Calculated properties

1. Ga4TeSeS2 in P3m1: rVV10 calculated minimum direct energy gap 0.150 eV
2. RbLuS2 in R-3m: HSE06@PBE calculated minimum direct energy gap 4.168 eV
3. RbCdI3 in P6_3mc: PBEsol calculated minimum direct energy gap 1.814 eV
4. AlGaPAs in Pmc2_1: PBE+D3(BJ) calculated minimum direct energy gap 1.302 eV
5. In4P2AsSb in P-4m2, P = 6 GPa: HSE06 calculated minimum direct energy gap 0.870 eV
6. ZrO2 in P42/nmc: PBEsol calculated minimum direct energy gap 4.054 eV [measured: ZrO2 (tetragonal, P42/nmc): smallest direct gap = 5.87 eV (film, nanostructure, 5 nm layers in Al2O3 nanolaminate, Al2O3 absorption subtracted, optical transmission and reflection)]
7. Tl2Al2SO3 in R-3m, at the lattice parameters of Cs2Al2SO3: PBE calculated minimum direct energy gap 1.795 eV
8. antifluorite Rb2Se in Fm-3m, +2.4% biaxial strain in the (110) plane: GW (G0W0@PBE) calculated minimum direct energy gap 3.391 eV
9. cubic double perovskite Sr2ZnMoO6, P = 7.5 GPa: GLLB-SC calculated minimum direct energy gap 3.989 eV
10. γ-TaNO, -1.5% uniaxial strain parallel to [010]: HSE06@PBE calculated minimum direct energy gap 3.738 eV [measured: unstrained TaNO (C2/m): smallest direct gap = 2.59 eV (powder, optical)]
11. W2SSe3 in P3m1: PBE calculated minimum direct energy gap 1.242 eV
12. half-Heusler TaRuSb: GW (G0W0@PBE) calculated minimum direct energy gap 1.912 eV
13. NaYF4 in R-3m: PBE0@PBE calculated minimum direct energy gap 10.05 eV
14. Ga3AlAs4 in Amm2: HSE06@PBE calculated minimum direct energy gap 1.102 eV [measured: Ga0.75Al0.25As (alloy, F-43m): band gap = 1.81 eV (film, 300 K, direct, reflectivity)]
15. w-BN in P6_3mc: HSE06@PBE calculated minimum direct energy gap 9.936 eV [measured: BN (hexagonal (layered), P63/mmc): smallest direct gap = 6.42 eV (film, 300 K, photocurrent excitation spectroscopy)]
16. A-La2O3: r2SCAN calculated minimum direct energy gap 4.360 eV [measured: La2O3 (C-form, Ia-3): optical gap = 5.6 eV (film, onset of strong absorption, UV absorption edge)]
17. CdZnSnO4 in Pmc2_1, P = 4 GPa: PW91 calculated minimum direct energy gap 0.726 eV
18. In2GaAlO6 in P-6m2, +1.6% uniaxial strain along [0001]: SCAN calculated minimum direct energy gap 2.337 eV
19. Te3O4 in Pmmm: HSE03 (remark: doubtful: the step to a band edge, which was taken from another method's bands, may not hold here) calculated minimum direct energy gap 0.658 eV
20. Sn3SiO8 in P3m1: HSE06@PBE calculated minimum direct energy gap 3.657 eV
21. baddeleyite-type TiO2 in P2_1/c, biaxially strained by +2% in the (100) plane: PBE calculated minimum direct energy gap 2.261 eV [measured: unstrained TiO2 (anatase, I41/amd): smallest direct gap = 3.98 eV (experiment quoted from earlier work)]
22. ZrHfO4 in P-4m2, biaxially strained by -1% in the (001) plane: HSE06@PBE calculated minimum direct energy gap 6.478 eV
23. zinc-blende SiGe in F-43m: GW (G0W0@PBE) calculated minimum direct energy gap 2.582 eV
24. SnPbS4 in I-4: PBE0@PBE calculated minimum direct energy gap 2.379 eV
25. MoWSe4, 2D form: HSE06 (remark: doubtful: the k-points may have missed a band edge, or a crossing of bands) calculated minimum direct energy gap 0.369 eV
26. Sc2InAlN4 in Pmmm: HSE06 calculated minimum direct energy gap 2.006 eV
27. TlBiSe2 in R-3m, at the lattice parameters of TlBiS2: r2SCAN (remark: doubtful: the gap is so narrow that the bands may be crossed or inverted) calculated minimum direct energy gap 0.167 eV
28. Sn2ZrGeS4Se4 in C2, at the lattice parameters of Sn2TiGeS4Se4: PBEsol0 calculated minimum direct energy gap 2.927 eV
29. SnSi7C8 in P3m1, -1.2% biaxial strain in the (0001) plane: HSEsol calculated minimum direct energy gap 3.290 eV
30. Cd3Zn2S3Se2 in R3m, -4.5% uniaxial strain along [1-100]: PBEsol calculated minimum direct energy gap 0.898 eV
31. WO3 in R-3c, at the lattice parameters of TeO3: PBEsol+SOC calculated minimum direct energy gap 1.391 eV [measured: unstrained WO3 (P21/c): smallest direct gap = 3.5 eV (direct optical gap, photoelectrochemical)]
32. Ba2SI2 in Ibam, -1.5% uniaxial strain parallel to [010]: PBE+D3 calculated minimum direct energy gap 2.828 eV